First-principles data

Formula, Space group, System, Theory, Remark, Result, experiment
NdYB2N4, No. 1, -, TASK, 4f levels left out, theoretical TASK band gap indirectness (E_dir − Eg) 0.04 eV, -
AgAuSc2O4, No. 187, -, r2SCAN meta-GGA, -, shear modulus of elasticity 41 GPa; tensile modulus 113 GPa, -
HfNiSi(101) slab, No. 62, -, RPBE, "on (101), C next to Hf, H to Hf and Ni", RPBE energy of CH4 fragments coadsorbed on neighboring sites -0.40 eV, -
TaAu12(211) slab, No. 204, -, r2SCAN meta-GGA, -, WF 4.55 eV, -
barium calcium carbonate (BaCa(CO3)2), No. 11, -, r2SCAN meta-GGA, -, incompressibility 64 GPa, "bulk modulus 57 GPa (barytocalcite, monoclinic, single crystal, 300 K, high-pressure single-crystal and powder XRD)"
full-Heusler Fe2TiSi, -, -, HSE06 hybrid DFT, -, theoretical band gap Eg 1.93 eV, "Fe2TiSi (full Heusler L2_1, Fm-3m): band gap 0.4 eV (film, 300 K, optical absorption)"
In2GaAlAs4, R3m, -, "the study of doping limits (r2SCAN+rVV10, against HSE06's band edges)", -, p-type doping limit relative to the valence band maximum -0.55 eV; CBM energy minus n-type Fermi-level pinning energy -0.70 eV, -
Fe3Ga2, No. 12, -, r2SCAN meta-GGA, -, ΔEf -0.07 eV per atom, -
Mg3HgB6O13, No. 8, -, r2SCAN meta-GGA, -, ΔEf -2.53 eV per atom, -
Hf3Cd2N2, No. 166, -, r2SCAN meta-GGA, -, shear modulus of elasticity 70 GPa; tensile modulus 179 GPa, -
ScHf11N12S6, No. 157, -, r2SCAN meta-GGA, -, ΔEf -1.95 eV per atom, -
LiTa3Si6N12, P63/mcm, -, r2SCAN meta-GGA, -, ΔEf -1.20 eV per atom, -
Ni25RhPt5AuGe30BAs(011) slab, No. 6, -, PET-MAD, -, ΔE_ads of undissociated H2O (relaxed and computed with an ML potential) -0.34 eV, -
TiCoRu2Al2, No. 156, -, r2SCAN meta-GGA, -, calculated density 7.67 g/cm³; E_hull (compound itself excluded from the hull) 10 meV/atom; cohesive energy 5.60 eV per atom; DOS at EF 0.42 per eV per atom, -
zinc germanium diphosphide (ZnGeP2), No. 112, -, r2SCAN meta-GGA, -, net magnetization 0.00 μ_B/atom, -
protactinium(V) chloride (PaCl5), No. 15, -, r2SCAN+rVV10, -, cell volume per atom 29.9 Å^3/atom, volume 30.38 Å³/atom (diffraction)
FeNi6Si, Fm-3m, -, r2SCAN meta-GGA, -, net magnetization 0.76 μ_B/atom, -
BaSrSn2Se3S(001) slab, No. 4, -, r2SCAN meta-GGA, -, specific surface energy 0.33 J/m², -
Ca2Mg6ZnN6, No. 194, -, r2SCAN meta-GGA, -, shear modulus of elasticity 62 GPa; tensile modulus 157 GPa, -
Lu2Al2C3, No. 166, -, r2SCAN meta-GGA, -, calculated density 7.98 g/cm³; E_hull (compound itself excluded from the hull) -38 meV/atom; cohesive energy 6.08 eV per atom, -
Ca3Hf2O7, No. 36, ion: Mn2+, "r2SCAN+U, scaled to measurement", -, Mn²⁺ emission energy (r2SCAN+U) 2.04 eV, -
Cs8LiZn10AsS16, No. 1, -, r2SCAN meta-GGA, -, net magnetization 0.00 μ_B/atom, -
Rb2Ti3InBi4, No. 166, -, r2SCAN+rVV10, -, shear modulus of elasticity 9 GPa; tensile modulus 25 GPa, -
TaZnGaAl, No. 47, -, r2SCAN meta-GGA, -, incompressibility 141 GPa, -
ZrNi4Ge2(100) slab, No. 136, no spin, DFT-LDA, -, specific surface energy 2.31 J/m², -
Fe4Co3Pt, No. 166, -, r2SCAN meta-GGA, -, shear modulus of elasticity 76 GPa; tensile modulus 201 GPa, -
Cd3ZnTe4, I-42m, (103) surface, r2SCAN+rVV10, -, specific surface energy 0.52 J/m², -
Hf3WMo(PO4)6, No. 146, -, r2SCAN+U, -, maximum on-site magnetic moment 1.70 μB; μ_0M_s 0.00 T; energy of the lowest non-ferromagnetic order relative to the ferromagnetic state -30 meV per magnetic atom, -
La2NiO4, P42/ncm, (001) surface, r2SCAN meta-GGA, -, specific surface energy 1.14 J/m², -
BiHf3Si3BO16, P-4m2, -, r2SCAN+rVV10, -, ΔEf -3.00 eV per atom, -
MgBe2Te3, No. 36, "start: r²SCAN, carriers: holes", "G₀W₀@r2SCAN, with spin-orbit coupling where it matters, averaged at 300 K, over all directions", -, average hole effective mass (G0W0) 0.60 m0, -
Zr4C2PCl2(0001) slab, No. 194, -, DFT (PBEsol), -, specific surface energy 0.01 J/m², -